DFT results

* spinel cadmium chromium sulfide (Fd-3m), collinear AFM, moments changing sign from one (001) plane to the next: LAK calculated minimum direct band gap 2.054 eV
* AlAsO4 (P3121): HSE06@PBE calculated minimum direct band gap 6.267 eV
* tetragonal SiS2 (I-42d): GW (G0W0@PBE) calculated minimum direct band gap 4.084 eV
* SnGe2O6 (C222): GLLB-SC calculated minimum direct band gap 5.338 eV
* MoSeTe, two-dimensional structure, in-plane εxx = εyy = +2.4%: HSE06@PBE calculated minimum direct band gap 1.440 eV
* ordered Sn0.5Si0.5O2 (P-6m2), lattice parameters set to GeSiO4 values: HSE06@PBE calculated minimum direct band gap 6.059 eV
* ordered AlIn0.5Ga0.5O3 (R3), under uniaxial strain of +1.6% in the [11-20] direction, other dimensions fixed: HSE06@PBE calculated minimum direct band gap 4.651 eV
* ordered MoSe0.5Te1.5 (P3m1), ε_biax = -1.2% in the (0001) plane: HSE06@PBE calculated minimum direct band gap 1.490 eV
* Ca2PbSnF8 (P4mm): PBE+D3(BJ) calculated minimum direct band gap 3.339 eV
* ordered Ga0.75Al0.25N (Cm), Cm atomic arrangement with 33% mixed pairs: PBE0@PBE calculated minimum direct band gap 3.954 eV [expt.: Ga0.75Al0.25N (alloy, P63mc): band gap 3.95 eV (film, 106 nm, 300 K, spectroscopic ellipsometry)]
* Ca4P2O (I4/mmm): DFT (PBE) calculated minimum direct band gap 1.490 eV
* orthorhombic perovskite lanthanum scandate: HSEsol calculated minimum direct band gap 5.839 eV [expt.: band gap 6.0 eV (onset of optical conductivity)]